GeO2 in C2/m; r²SCAN50; calculated minimum direct band gap: 8.140 eV; vs lab value: GeO2 (rutile, P42/mnm): band gap = 4.6 eV (single crystal, spectroscopic ellipsometry)